formula, symmetry, system, theory, remark, result, expt.
AlCo, R-3m, -, DFT (PBEsol), -, atomic volume 12.0 Å³/atom, -
alpha-CaF2, -, "biaxially strained by +1% in the (001) plane, cell otherwise fixed", DFT (PBE), -, mean nearest-neighbor separation 2.404 Å; shortest Ca–neighbor distance in the first coordination shell 2.404 Å; longest Ca–X distance (X = first-shell neighbor) 2.404 Å, -
MnPTe3, -, "sheet, +3% equibiaxial in-plane strain", DFT (PBEsol), -, net magnetic moment μ 0.32 μB per atom, -
Sn3SSe2, P-3m1, -, DFT (PBEsol), doubtful, elastic stiffness c44 52.10 GPa; νH 0.263; polycrystalline longitudinal sound velocity 4.123 km/s; isotropic aggregate VS 2.338 km/s; θD from the mean sound velocity 263.4 K, -
Pt2Si, I4/mmm, +1% biaxial strain in the (001) plane, PET-OMAD-S (machine-learned potential), without LO-TO splitting, highest-frequency Γ mode without LO–TO splitting 324 cm⁻¹, -
W2NbTaSe8, P-6m2, -, r2SCAN+D3(BJ), -, ΔHf -0.77 eV per atom, -
theta-Ga2Cu, -, "(001) biaxial strain, ε = -1.5%", MACE-MPA-0 (machine-learned potential), -, atomic volume 15.5 Å³/atom, unstrained Ga2Cu (P4/mmm): volume = 15.59 Å³/atom (diffraction)
Sn3ZrSe8, P-3m1, -1.5% [1-100] uniaxial strain, SevenNet-l3i5+D3(BJ) (machine-learned potential), -, atomic volume 25.8 Å³/atom, -
BaCaTi2O6, Fm-3m, -, DFT (PBEsol), -, ΔHf -3.22 eV per atom, -
monoclinic Li2CO3, -, "(100) biaxial strain, ε = -0.75%", DFT (PBE), -, average electron effective mass 1.86 m₀, -
GeSiO4, C2, -2.4% biaxial strain in the (001) plane, DFT (PBE), doubtful, harmonic mean of the directional hole effective masses 3.622 m₀, -
α-GeTe, R3m, +2% biaxial strain in the (0001) plane, DFT-LDA, -, atomic volume 26.2 Å³/atom, unstrained GeTe (Fm-3m): volume = 26.81 Å³/atom (diffraction)
SnSi7C8, P3m1, -, HSE06@PBE, -, calculated band gap Eg 1.75 eV, -
ZrAl2BaO6, Imm2, -, rigid-ion Morse (force field), without LO-TO splitting, highest-frequency Γ mode without LO–TO splitting 857 cm⁻¹, -
PdTiSi2, P21/m, -, PET-OMAD-S (machine-learned potential), -, atomic volume 14.6 Å³/atom, -
GaLiSe2, R3m, +2.4% [1-100]/[0001] shear strain, PET-OMAD-S (machine-learned potential), -, lowest zone-center optical phonon frequency (negative if imaginary) 52.12 cm⁻¹, -
Ga3Al2Sb5, Imm2, -, PBE+D3+SOC, doubtful, average electron effective mass 0.04 m₀, -
GaInSe3, C2/m, -, r2SCAN meta-GGA, -, atomic volume 25.0 Å³/atom, -
TaGaC2, P63mc, in the unit cell of GaVC2, DFT (PBEsol), doubtful: the gap is so narrow that the bands may be inverted, average electron effective mass 0.50 m₀, -
Bi2Zn3S2Cl8, C2/m, -, PET-OMAD-S+D3(BJ) (machine-learned potential), -, lowest zone-center optical phonon frequency (negative if imaginary) -52.29 cm⁻¹, -
CuCoNb, Imma, -2.4% [001] uniaxial strain, SevenNet-0 (machine-learned potential), -, E(ε) − E(0) 3.164 meV/atom; applied uniaxial stress (σ > 0 for tension) -3.203 GPa, -
Ga2NI, P3m1, -, rVV10, -, unit-cell parameter a 3.328 Å; cell parameter along the c axis 37.53 Å; calculated density 5.174 g/cm3; mean nearest-neighbor separation 2.528 Å, -
Os2ReYSi2, Cmmm, -, DFT (PBE), -, unit-cell parameter a 5.572 Å; b lattice parameter 9.254 Å; cell parameter along the c axis 3.843 Å; calculated density 11.93 g/cm3; mean nearest-neighbor separation 2.574 Å; shortest Os–neighbor distance in the first coordination shell 2.478 Å, -
AlInS3, P63/mmc, -, PBE+D3(BJ), without LO-TO splitting, highest-frequency Γ mode without LO–TO splitting 447 cm⁻¹, -
YF3, Pm-3m, started as Pm-3m, r2SCAN meta-GGA, -, calculated smallest valence-to-conduction band gap at the same k-point 8.462 eV, -
TaAlO4, P-4m2, -, rev-vdW-DF2, doubtful, average electron effective mass 0.82 m₀, -
ScAlO3, R3c, at 4 GPa, AM05, -, atomic volume 9.6 Å³/atom, ScAlO3 (Pnma) at ambient pressure: volume = 9.30 Å³/atom (diffraction)
ZrBaPI, R3m, "biaxially strained by -2.4% in the (10-10) plane, cell otherwise fixed", DFT (PBEsol), -, average DOS within approximately ±0.2 eV of the Fermi level 0.369 states/eV per atom; E(ε) − E(0) 12.31 meV/atom; average in-plane stress (σxx + σyy)/2 (tensile > 0) -3.073 GPa, -
BiSrSbO6, P312, pressurized to 15 GPa, DFT (PBEsol), -, calculated band gap Eg 1.94 eV, -
HgZn3Te4, P63mc, -, MACE-MPA-0 (machine-learned potential), -, modulus of rigidity (Hill average) 18.45 GPa; aggregate Young's modulus Y (VRH) 48.39 GPa; elastic stiffness c11 68.96 GPa; elastic stiffness c12 34.19 GPa; elastic stiffness c13 24.72 GPa; elastic stiffness c33 79.86 GPa, -
NiCoFe2, P4/mmm, -0.75% [100] uniaxial strain, DFT-LDA, doubtful: it includes the strain energy of another functional's geometry, E(ε) − E(0) -1.436 meV/atom, -
VMoP2, Imm2, -, MACE-MPA-0 (machine-learned potential), -, K0 197 GPa, -